Computed values

| Crystal | Space group | System | Functional | Remark | E_vac − E_F [eV] | measured |
|---|---|---|---|---|---|---|
| (100)-oriented ordered Si1.5Ge0.5C surface | I-4m2, no. 119 | 9.8 Å film | DFT (PBEsol) | - | 4.47 | - |
| HfTa2Ge2Si4 | - | (001)-oriented film, about 13 Å thick (on the ordered crystal's own axes), with Ga for the outermost Si | DFT-LDA | - | 4.35 | - |
| In2GaSeS3 | P3m1, no. 156 | isolated sheet, 2 layers | DFT-LDA | doubtful | 4.67 | - |
| TaSSe | P21/m, no. 11 | isolated sheet, 1 layer | rev-vdW-DF2 | - | 5.02 | - |
| CdI2-type FeBr2 | P-3m1 | sheet, 2 layers | DFT-LDA | - | 5.07 | - |
| Ta2WCN2 | Amm2 | (010) surface, 13.8 Å film | DFT (PBEsol) | - | 4.49 | - |
| TiMoSi2 | P-6m2 | (010) surface, 4.4 Å film | DFT-LDA | - | 3.94 | - |
| (0001)-oriented dhcp aluminum surface | - | 11.7 Å film | DFT (PBE) | - | 4.12 | Al (phase not stated): work function 4.25 eV (vacuum work function) |
| HfN | P63/mmc | (10-10) surface, 10.8 Å film | DFT (r2SCAN) | - | 3.99 | HfN (Fm-3m): work function 3.7 eV |
| (11-20)-oriented PdNi2 surface | P-3m1, no. 164 | 6.6 Å film | DFT (PBE) | - | 4.58 | - |
| (100)-oriented W2MoSi6 surface | C2/m, no. 12 | 11.7 Å film | r2SCAN+SOC | - | 4.54 | - |
| (010)-oriented IrNiSi2 surface | Pmc21, no. 26 | 11.9 Å film | DFT (r2SCAN) | - | 4.69 | - |
| Ti2BC | - | (100)-oriented film, about 9 Å thick (on the ordered crystal's own axes), with Hf for the outermost Ti | DFT (PBE) | - | 3.27 | - |
| (110)-oriented ordered W0.5Mo0.5Si2 surface | C2/m, no. 12 | 11.9 Å film | DFT (PBE) | - | 5.00 | - |
| ordered In2Te2.5S0.5 | - | isolated sheet | DFT (PBE) | - | 5.27 | - |
| (11-20)-oriented 9R lithium surface | R-3m, no. 166 | 4.6 Å film | DFT (PBEsol) | - | 3.00 | Li (phase not stated): work function 2.9 eV (relatively uncertain value, field emission) |
| SnPbGe2 | Pmn21 | (100) surface, 8.8 Å film | rev-vdW-DF2 | - | 4.57 | - |
| (11-20)-oriented CuGaOS surface | P3m1, no. 156 | 6.9 Å film | DFT (PBEsol) | doubtful | 5.09 | - |
| anti-CdI2-type Ti2O | P-3m1 | (10-10) surface, 7.7 Å film | DFT (r2SCAN) | - | 3.76 | - |
| (110)-oriented indium surface | I4/mmm, no. 139 | 13.5 Å film | PBEsol+D3(BJ)+SOC | - | 3.98 | In (tetragonal, In type, I4/mmm): work function 4.08 eV |
| (110)-oriented B2 YCu surface | - | 7.3 Å film | DFT (r2SCAN) | - | 3.19 | - |
| (10-10)-oriented NiAs-type nickel selenide surface | - | 12.7 Å film | DFT-LDA | - | 5.17 | - |
| (110)-oriented L10 AuAg surface | P4/mmm, no. 123 | 6.2 Å film | DFT (PBE) | - | 4.64 | - |
| 1T-NiTe2 | P-3m1 | (10-10) surface, 6.7 Å film | DFT (PBE) | - | 4.91 | NiTe2 (P-3m1): work function 4.5 eV (single crystal, (0001) face, 300 K, low-energy cutoff in two-photon photoemission) |